compound, symmetry, case, functional, volume [Å³/atom], experiment
Nb2TaC3, "Immm, No. 71", "(001) biaxial strain, ε = +1.5%", DFT (PBE), 11.5, -
zinc-blende GaP, F-43m, -, PBEsol+D3(BJ), 19.6, volume = 20.24 Å³/atom (diffraction)
TlSbSn2O6, "Amm2, No. 38", -, DFT (PBEsol), 13.8, -
MgCd4Se5, I-4m2, -, DFT (PBEsol), 27.8, -